- Na3Li3Bi2 (No. 156): HSE06@PBE theoretical band-gap energy 0.6 eV
- TiP-type ZrAs, started as P63/mmc: PBEsol D(E) averaged from about 0.2 eV below to about 0.2 eV above EF 0.300 states/eV per atom
- Mg5ZnSe6 (No. 146): LDA hole effective mass mh* harmonically averaged over directions 0.468 m0
- Cr (No. 229), at 9 GPa: PBEsol average volume per atom 11 Å³ per atom [measured: Cr (Im-3m) at ambient pressure: volume 11.99 Å³/atom (diffraction)]